DFT results

tetragonal InB4P4Sb (I-4) was studied in HISS, where its computed smallest direct gap equals 2.482 eV. Within PBEsol, IrB4 (R-3m) is found to have a volume of 8.3 Å³/atom. tetragonal CsRbLi2Te2 (P4mm) was studied in PBEsol, where its lowest optical phonon at the zone centre (negative if imaginary) equals 52.94 cm⁻¹, its mean electronic relative permittivity equals 4.734, its long-wavelength refractive index (mean over directions) equals 2.176 and its birefringence (extraordinary less ordinary index) equals -0.103. Within r²SCAN, orthorhombic Y2AlN3 (Immm) ((010)-plane biaxial strain: +1.6%) is found to have an energy relative to the unstrained cell of 7.461 meV/atom and a mean in-plane stress, positive in tension of 5.562 GPa. tetragonal BaMg2Cu2 (I4/mmm) was studied in PBEsol (remark: without LO-TO splitting), where its highest zone-center phonon equals 249 cm-1. orthorhombic Y2Co2Cu (Immm) (fixed Y2Ir2Cu cell) was studied in r²SCAN, where its density of states within about 0.2 eV of the Fermi level equals 0.884 states/eV per atom, its spin polarisation near the Fermi level equals -41.44 % and its largest spin moment on one atom equals 1.498 μB. Within PBEsol, Zn3Ga2O6 (R3m) is found to have a bulk modulus of 169 GPa. orthorhombic silicon disulfide was studied in PET-OMAD-S+D3(BJ) (machine-learned potential) (remark: without LO-TO splitting), where its highest zone-center phonon equals 615 cm-1. Experimentally, it has a highest zone-centre phonon of 630 cm⁻¹ (bulk chain structure of edge-sharing tetrahedra, Raman).